First-principles data

KTlZn2As2 [P-3m1] / r2SCAN-L / atomic volume: 25.9 Å3/atom
intermetallic Ba3Sc2Bi4 [C2/m], -1.5% (100) biaxial strain / r²SCAN / computed energy band gap: 0.52 eV
ZnSe [R3m], +1% biaxial strain in the (0001) plane / r²SCAN / electron band mass: 0.12 m_e; vs experimental value: unstrained ZnSe (zincblende, F-43m): electron mass 0.17 m_e (300 K, density-of-states)
FeGaO4 [I41md], +1.6% biaxial strain in the (001) plane / r²SCAN (remark: doubtful) / ΔE vs. the undeformed cell: 5.354 meV/atom
tungsten titanium nitride W5TiN6 [P3m1] / rev-vdW-DF2 / electronic DOS in a window of about ±0.4 eV centered on the Fermi energy: 0.585 states/eV per atom
intermetallic TiAgCo2 [P4/mmm] / GGA-PBEsol / polycrystalline longitudinal sound velocity: 6.034 km s⁻¹ / vt (polycrystal): 3.333 km s⁻¹ / Debye temperature from elastic wave velocities: 474.8 K
Na2BeGeSb2 [P3m1] / AM05+SOC / computed energy band gap: 0.52 eV
intermetallic LiYCu4 [F-43m] / r²SCAN / electronic DOS in a window of about ±0.2 eV centered on the Fermi energy: 0.619 states/eV per atom
nickel oxide NiO2 [I41/amd] / SevenNet-0 (machine-learned potential) (remark: doubtful: it includes the strain energy of another functional's geometry) / relative total energy (P-3m1 phase taken as zero): 214.6 meV/atom
strontium hafnium selenide SrHfSe3 [I4/mcm] / GGA-PBEsol / lowest ω_opt(Γ) (< 0 if imaginary): -44.35 cm^-1
lead cadmium tin selenide Pb5CdSn2Se8 [Cm] / N12 / ΔHf: -0.43 eV atom⁻¹
Sc3InGa2Al4As10 [C2] / r²SCAN / electron band mass: 0.40 m_e
Ga2CrTeO8 [Cmmm] / PBEsol+U / largest single-site spin moment (m_max): 2.057 Bohr magnetons
intermetallic Ti7Ni [Im-3m] / GGA-PBEsol / atomic volume: 15.5 Å3/atom
gallium telluride Ga2Te5 [C2/m] / r²SCAN / computed energy band gap: 0.00 eV; vs experimental value: Ga2Te5 (I4/m): smallest direct gap 1.36 eV (film, optical absorption corrected for scattering)
cesium gold mercury selenide CsAuHgSe2 [Cmme], in the CsAuHgS2 lattice / GGA-PBEsol / Debye temperature from elastic wave velocities: 113.8 K
zinc tin sulfide ZnSnS2 [Pmmm] / GGA-PBEsol / electronic DOS in a window of about ±0.4 eV centered on the Fermi energy: 0.140 states/eV per atom
spinel CuRh2Se4, -1.5% (100) biaxial strain / r²SCAN / density ρ: 7.187 g/cm^3 / mean nearest-neighbor separation: 2.406 Å / shortest Rh–X distance (X in the first shell): 2.474 Å / longest Rh–neighbour distance in the first coordination sphere: 2.484 Å / strain perpendicular to the (100) plane: 1.853 %
cadmium aluminum oxide CdAl2O4 [P-42m] / B3PW91 / computed minimum direct band gap: 4.416 eV
BaTiRuO6 [P-31m], at 1.5 GPa / r²SCAN / atomic volume: 14.4 Å3/atom
Mo2SSe3 [P3m1], -3% biaxial strain in the (0001) plane / rev-vdW-DF2 / atomic volume: 18.9 Å3/atom
FeCo5Ge2 [I4/mmm] / MACE-MPA-0 (machine-learned potential) / G_Hill: 37.62 GPa / Young's modulus (Voigt–Reuss–Hill average): 106.1 GPa / C11: 318.0 GPa / C12: 87.44 GPa / C13: 171.9 GPa / C33: 275.2 GPa
TaMnIr2 [Pmmm], +1.5% biaxial strain in the (001) plane / r2SCAN-L (remark: not the ground state) / electronic DOS in a window of about ±0.4 eV centered on the Fermi energy: 0.747 states/eV per atom
lithium magnesium cobalt nitride Li2MgCoN2 [R3m] / r²SCAN (remark: not the ground state; doubtful) / atomic volume: 9.7 Å3/atom